Calculated properties

* HfTe2 (P-3m1, trigonal): PBE+D3(BJ) (remark: doubtful) free-carrier plasma energy averaged over all directions 2.897 eV
* B2 RuAl (Pm-3m, cubic): PBEsol free-carrier plasma energy averaged over all directions 7.839 eV, direction-averaged resistivity scaling figure of merit (ρ_0λ) 5.593 10⁻¹⁶ Ω m², Hill-averaged Poisson ratio 0.276, polycrystalline longitudinal sound velocity 6.830 km s⁻¹, aggregate shear-wave velocity V_S 3.801 km s⁻¹, Debye temperature (elastic) 533.5 K; vs experiment: Poisson's ratio = 0.28 (polycrystal, experimental column of Table 8)